DFT results

Within DFT (LDA), a neutral P vacancy (next to 3 B and 1 Ga) in GaBP2 (space group R3m, No. 160) (+1% biaxial strain in the (0001) plane (cubic {111}), 28-atom supercell) (remark: doubtful) is found to have a net spin moment of the cell of 0.000 μB and a largest spin moment on one atom of 0.000 μB. Measurements on bulk SiO2 (P42/mnm) find an optical gap of 8.75 eV (single crystal, 290 K, optical absorption threshold). The (0001) face of low quartz (silica) (film thickness 9.1 Å) was studied in r2SCAN+D4, where its computed smallest direct gap equals 4.467 eV. Within DFT-PBE, a Ti-for-Fe substitution in α-bismuth ferrite (on 1 of 6 sublattice sites) is found to have a substitution energy of -4.62 eV. A neutral P antisite on the Ga site (next to 4 P) in ordered GaP0.5As0.5 (space group F-43m, No. 216) (32-atom supercell) was studied in DFT-PBEsol, where its mean outward shift of the defect site's first shell of neighbours equals 0.020 Å and its largest shift of a host atom equals 0.042 Å. the lanthanum monoxide (110) surface (space group Fm-3m, No. 225) (film thickness 10.8 Å) was studied in DFT-PBEsol, where its surface energy equals 1.46 J/m². Within PET-MAD-S 1.6 (machine-learned potential), Ru2CuAl6 (space group C2/m, No. 12) is found to have a formation energy of -0.51 eV per atom. Measurements on Li2CaSiO4 (I-42m) find a = 5.047, c = 6.486 Å (tetragonal I-42m). Within DFT-PBEsol, lithium calcium silicate (space group I-42m, No. 121) is found to have a lattice constant a of 5.024 Å and a lattice constant c of 6.441 Å. Within BLYP, a neutral Zn self-interstitial in MgZn5O6 (space group Cm, No. 8) (24-atom supercell, elemental reference states) (remark: doubtful: it includes the strain energy of another functional's geometry) is found to have a formation energy of 4.35 eV.